crystal, symmetry, measured, functional, mean atomic volume [A^3/atom]
La2Ir5B4, Fmmm, -, PBE, 14.6
K5CuSb2, "R-3m, no. 166", -, HSEsol, 35.0
LiTi2O4 spinel, -, volume = 10.55 Å³/atom (diffraction), PBEsol, 10.4
SmAgS2, "R-3m, no. 166", -, vdW-DF-cx, 21.3
GdLuO3, "Pnma, no. 62", -, r²SCAN, 12.7
Co2As2O7, Amm2, "Co2As2O7 (P-1): volume = 11.81 Å³/atom (295 K, diffraction)", r²SCAN+U, 13.4
Li4LaBr5, "R3m, no. 160", -, HSEsol, 21.4
HoAu, Pm-3m, volume = 22.20 Å³/atom (diffraction), r²SCAN, 22.5
(H3O)CaF3, R3c, -, PBE, 10.4
Mn2F5, "C2/c, no. 15", -, r²SCAN+U, 13.0
Zr2CCl2, R-3m, -, r²SCAN+rVV10, 18.1
Al6C3N2, "R-3m, no. 166", volume = 11.08 Å³/atom (diffraction), r²SCAN, 10.8
Mn2Ga2S5, "P-3m1, no. 164", -, r²SCAN+rVV10, 19.7
ZrMn6Sn2Ge2As2, "P6/mmm, no. 191", -, r²SCAN, 16.6
SrZn2Sb2, "Pnma, no. 62", SrZn2Sb2 (P-3m1): volume = 27.06 Å³/atom (diffraction), r²SCAN, 26.5
Li4Mn5O12, "C2, no. 5", -, r²SCAN+U, 9.3
Sn2P2Se6 (tin selenohypodiphosphate), "Pc, no. 7", Sn2P2Se6 (P21/c): volume = 25.23 Å³/atom (diffraction), r²SCAN+rVV10, 26.2
B2 ScCu, Pm-3m, volume = 17.26 Å³/atom (diffraction), r²SCAN, 16.9
Cd2CoWO6, "P2_1/c, no. 14", -, r²SCAN+U, 11.5
CaNi2Ga3, "Cmcm, no. 63", -, r²SCAN, 16.1
TlLuZr3S8, "P-3m1, no. 164", -, r²SCAN+rVV10, 28.0
YCoNi4, P6/mmm, -, r²SCAN, 13.4
CoVReO7, "Cmc2_1, no. 36", -, r²SCAN+U, 18.5
Li3Co5O8, R-3m, -, r²SCAN+U, 8.6